DFT results

Calculations on ordered InAs0.75P0.25 (P-43m) with DFT (LDA) (remark: doubtful) yield a Vickers hardness (empirical model) of 3.617 GPa, a longitudinal acoustic velocity (polycrystalline average) of 4.141 km/s, an aggregate shear-wave velocity VS of 2.088 km/s and a Debye temperature from elastic constants of 232.3 K.
With vdW-DF-C09, we obtain for 21R-carborundum (+1.6% biaxial strain parallel to (0001)) a calculated band gap Eg of 1.7 eV. Experiment gives unstrained SiC (21R, R3m) a band gap of 2.86 eV (exciton energy gap, at 4.2 or 6 K).
Calculations on ordered Ge0.5Si0.5O2 (Fmmm) with DFT (r2SCAN) yield a calculated minimum direct energy gap of 4.859 eV.
Calculations on Sr2InPO6 (P4/mmm) with MACE-MPA-0 (machine-learned potential) yield a lowest optical-branch frequency at the BZ center (negative for an imaginary mode) of -575.7 cm⁻¹.
Calculations on W2CrS6O3 (Cmmm) with PET-OMat-S (machine-learned potential) (remark: doubtful: it relaxed to a cell whose proportions differ from the given one's by over 8%) yield a lowest optical-branch frequency at the BZ center (negative for an imaginary mode) of -52.08 cm⁻¹.
With DFT-PBE, we obtain for Al3PAsSb (P3m1) a CBM effective mass of 0.15 mₑ.
Calculations on Mn2Fe2PdNi3 (P4mm) with DFT-PBEsol yield a volume of 12 A^3/atom.
Calculations on LiAg (Pm-3m) (with the lattice vectors of ScAg) with CHGNet 0.3.0 (machine-learned potential) (remark: without LO-TO splitting) yield a highest phonon wavenumber at q = 0 (without LO–TO splitting) of 162 cm⁻¹.
Calculations on monoclinic caustic soda (P2_1/m) (uniaxially strained by -1% along [100]) with PBE+D3(BJ) yield a direction-averaged optical dielectric constant of 2.338 and a long-wavelength index of refraction (isotropic average) of 1.529. Experimentally, unstrained NaOH (orthorhombic, Cmcm) has a refractive index of 1.472 (at 589 nm, greatest principal value).
With PET-OMat-S (machine-learned potential), we obtain for CoNi2Cu (C2/m) (+1% biaxial strain parallel to (001)) an energy relative to the unstrained structure of 1.846 meV atom⁻¹ and an avg. in-plane stress (+ = tension) of 2.633 GPa.
With SevenNet-l3i5 (machine-learned potential), we obtain for Cd5S2SeTe2 (I-4m2) a volume of 31 A^3/atom.
Calculations on spinel tritin tetranitride (at p = 6 GPa) with DFT (LDA) (remark: doubtful) yield a harmonic average of the effective mass of holes over crystal directions of 0.819 mₑ.
With DFT-PBEsol, we obtain for RbCdBr3 (rubidium cadmium tribromide) (Pm-3m) a Poisson's ratio (Voigt–Reuss–Hill average) of 0.315, a longitudinal acoustic velocity (polycrystalline average) of 3.208 km/s, an aggregate shear-wave velocity VS of 1.666 km/s and a Debye temperature from elastic constants of 173.9 K.
Calculations on MgAgInSn (F-43m) with DFT-PBEsol yield a volume of 22 A^3/atom.
Calculations on AuTlSe2 (I-4m2) (with the lattice vectors of AgTlSe2) with DFT (LDA) yield an electronic DOS in a window of about ±0.2 eV centered on the Fermi energy of 0.547 states/eV per atom and an average Fermi velocity of 5.394 10⁵ m/s.
Calculations on B2NP (P3m1) with DFT (r2SCAN) yield a theoretical density of 3.147 g/cm3, a nearest-neighbor distance averaged over all atoms of 1.697 Å, a cell length a of 2.890 Å, a unit-cell parameter c of 4.857 Å and a B-site bond distance averaged over the first neighbor shell of 1.706 Å.
With GFN1-xTB (tight binding), we obtain for WSSe (P-3m1) (uniaxially strained by +1.2% along [1-100]) a calculated band gap Eg of 1.5 eV. In experiments on WSSe (P3m1), the optical gap is 1.84 eV (film, 1 layer, photoluminescence band centre).
Calculations on a 2D sheet of SnSe2 (stannic selenide) (in-plane uniaxial ε = -1.2%, ⊥ shortest lattice translation) with PET-OMat-S (machine-learned potential) yield a lowest optical-branch frequency at the BZ center (negative for an imaginary mode) of 103.8 cm⁻¹.
Calculations on ordered Mg0.5Zn0.5O (R-3m) with GW (G0W0@PBE) yield a calculated band gap Eg of 4.2 eV. Experiment gives Mg0.5Zn0.5O (alloy) a band gap of 4.5 eV (film).
Calculations on Al6AsSb5 (Cm) with PBE0 yield a calculated minimum direct energy gap of 2.201 eV.
With DFT-PBEsol, we obtain for NaBiSe2 (R-3m) a volume of 26 A^3/atom.
Calculations on BN (boron nitride) (P-6m2) with DFT-PBEsol yield a volume of 6 A^3/atom. In experiments on BN (F-43m), the volume is 5.91 Å³/atom (diffraction).
With DFT (r2SCAN), we obtain for LiNb2O5 (Cmmm) (+2.25% uniaxial strain along [010]) a volume of 12 A^3/atom.
Calculations on Ti3Co3Ge2Si (P-6) (-2% biaxial strain parallel to (0001)) with DFT-PBEsol yield a volume of 13 A^3/atom.